| crystal | space group | system | measured | functional | remark | result |
|---|---|---|---|---|---|---|
| trigonal Ta5Al3C | P-31m | point defect Zn_Al, 1 of 18 replaced | - | BEEF-vdW | - | electronic DOS in a window of about ±0.4 eV centered on the Fermi energy 0.427 states/eV per atom |
| rhombohedral AuAg3In(11-20) surface | R3m | slab thickness = 5.9 Å | - | r2SCAN meta-GGA | - | vacuum work function 4.3 eV |
| MgLuScB6 | P-6m2 | - | - | HSE03 | - | V/N 10 Å³ per atom |
| monoclinic ordered Si0.5Ge0.375Sn0.125 | Cm | - | - | r2SCAN meta-GGA | - | V/N 23 Å³ per atom |
| NaAgO | Cmme | neutral Na vacancy, 24-atom cell, from the pure elements | - | MACE-MPA-0 (machine-learned potential) | - | defect formation enthalpy ΔHf 1.9 eV |
| triclinic ordered LiGaSTe0.25Se0.75 | P1 | - | - | GGA-PBEsol | - | directionally averaged hole effective mass (harmonic mean) 0.543 m₀; mixing energy relative to LiGaSTe and LiGaSSe in the Cc structure 4.205 meV atom⁻¹ |
| monoclinic ordered CsK0.5Rb0.5TeSe2 | Cm | - | - | GGA-PBEsol | - | calculated E_gap 0.8 eV |
| monoclinic Hf2PtS3Se3 | Cm | atomically thin sheet, 1L | - | HISS | - | conduction band minimum below the vacuum level 4.5 eV |
| orthorhombic MgB2C2(001) surface | Pnnm | slab thickness = 5.5 Å | - | HSE06 hybrid DFT | - | conduction band minimum below the vacuum level 3.5 eV |
| tetragonal KAg2SbSe4(100) surface | I-42m | slab thickness = 7.0 Å | - | GGA-PBEsol | - | ionization potential (IP) 4.8 eV |
| tetragonal NiC4N6 | P42/mnm | point defect B_C, 1 of 16 replaced | - | RS-DDH | - | calculated HOMO-LUMO gap 3.091 eV; net magnetic moment of the simulation cell (spin only) 9 μ_B; maximum local spin moment 1.773 μ_B |
| perovskite YTiO3 | Pnma | point defect Ge_O (4-fold site), 1 of 24 replaced | - | GGA-PBEsol | - | energy of substitution 7.8 eV |
| monoclinic ZrTiCoNiGe2 | Pm | - | - | HSE06 hybrid DFT | - | V/N 14 Å³ per atom |
| rhombohedral YZrP2(10-10) surface | R-3m | slab thickness = 8.8 Å | - | rev-vdW-DF2 | doubtful: it includes the strain energy of another functional's geometry | surface energy σ 2.0 J/m² |
| trigonal KMnVF6(11-20) surface | P312 | slab thickness = 5.5 Å | - | GGA-PBEsol | - | surface energy σ 0.4 J/m² |
| rhombohedral HfTa2NbC4 | R3m | point defect Pb_Hf, 1 of 4 replaced | - | vdW-DF-cx | - | electronic DOS in a window of about ±0.4 eV centered on the Fermi energy 0.329 states/eV per atom |
| SrHg3 | P63/mmc | - | - | PET-OMat-S (machine-learned potential) | - | formation enthalpy -0.4 eV atom⁻¹ |
| Ru6Ta5MoNi4 | Fmm2 | - | - | MACE-MPA-0 (machine-learned potential) | - | highest phonon frequency at q = 0 for the cell used in the calculation 197.7 cm^-1; mixing energy relative to Ru3Mo3Ni2 and Ru3Ta3Ni2 in the P4mm structure -19.21 meV atom⁻¹ |
| TiSi2-type RuAl2 | - | - | band gap = 0.3 eV (polycrystal, 95% dense, Arrhenius fit of resistivity above 500 K) | HSE12 | - | calculated width of the largest electronic gap close to EF 0.828 eV; calculated HOMO-LUMO gap 0.828 eV |
| orthorhombic ZrGeSSe3 | Cmc21 | atomically thin sheet, 1L | - | HSE06+D3 | - | average distance from each atom to its closest neighbor 2.396 Å; z_max − z_min of the atomic positions 7.015 Å; lattice parameter a 3.680 Å; b-axis length 10.37 Å |
| tetragonal AgCd2GaSe4 | I-42m | point defect Al_Ga, 1 of 5 replaced | - | PET-OMat-S+D3(BJ) (machine-learned potential) | - | energy of substitution -0.7 eV |
| tetragonal Zn4O3S(100) surface | I-42m | slab thickness = 7.2 Å | - | vdW-DF2 | doubtful: it includes the strain energy of another functional's geometry | surface energy σ 1.5 J/m² |
| cubic SrYIr4 | F-43m | point defect La_Sr, 1 of 4 replaced | - | r2SCAN meta-GGA | - | energy of substitution -1.3 eV |
| AgIn4 | I4/m | - | - | optB88-vdW | - | electronic DOS in a window of about ±0.2 eV centered on the Fermi energy 0.452 states/eV per atom |